Q: What does HSE06 hybrid DFT give for ZnTeO4 (P2/c, no. 13) (at 12 GPa)?
A: The lattice constant a is 4.593 Å, the lattice constant b is 5.516 Å, the lattice constant c is 4.944 Å, the density is 6.824 g/cm³, the mean distance to the nearest neighbour is 1.887 Å and the shortest distance from Zn to its first shell of neighbours is 1.985 Å.

Task: estimate the r2SCAN meta-GGA result for TiWGe (P-62m, no. 189).
Answer: lattice constant a 7.025 Å, lattice constant c 3.302 Å, density 10.74 g/cm³ and mean distance to the nearest neighbour 2.590 Å

Task: estimate the r2SCAN meta-GGA result for Ti2InGa (P4/mmm, no. 123).
Answer: lattice constant a 2.900 Å, lattice constant c 8.172 Å, density 6.771 g/cm³ and mean distance to the nearest neighbour 2.797 Å

Q: What does r2SCAN meta-GGA give for SrCo2As2 (I4/mmm)?
A: The lattice constant a is 3.984 Å, the lattice constant c is 11.40 Å, the density is 6.521 g/cm³ and the mean distance to the nearest neighbour is 2.502 Å.
In experiments on it, a = 3.947 Å (ThCr2Si2-type tetragonal, 300 K, powder XRD).

Q: What does r2SCAN meta-GGA give for AlB3N4 (P-4m2) (-1.5% uniaxial strain along [110])?
A: The lattice constant a is 2.657 Å, the lattice constant c is 7.788 Å, the density is 3.488 g/cm³, the mean distance to the nearest neighbour is 1.622 Å, the shortest distance from N to its first shell of neighbours is 1.594 Å and the longest distance from N to its first shell of neighbours is 1.602 Å.

Q: What does r2SCAN meta-GGA give for InS (Pnnm, no. 58)?
A: The lattice constant a is 4.695 Å, the lattice constant b is 10.67 Å, the lattice constant c is 3.964 Å, the density is 4.912 g/cm³ and the mean distance to the nearest neighbour is 2.525 Å.
Experimentally, InS (Pnnm) has a = 4.451, b = 10.65, c = 3.946 Å (orthorhombic, single crystal, 275 K, single-crystal X-ray diffraction, on the paper's own axes) and a density of 5.2 g/cm³ (orthorhombic, 298 K).

Q: What does HSE06 hybrid DFT give for Pb2SeTe (C2/m, no. 12)?
A: The lattice constant a is 14.89 Å, the lattice constant b is 4.484 Å, the lattice constant c is 7.757 Å, the density is 8.085 g/cm³, the mean distance to the nearest neighbour is 3.137 Å and the β of the conventional cell is 99.93 °.

Q: What does r2SCAN meta-GGA give for W2RuNi (Pmm2, no. 25)?
A: The lattice constant a is 2.753 Å, the lattice constant b is 4.336 Å, the lattice constant c is 4.680 Å, the density is 15.68 g/cm³ and the mean distance to the nearest neighbour is 2.654 Å.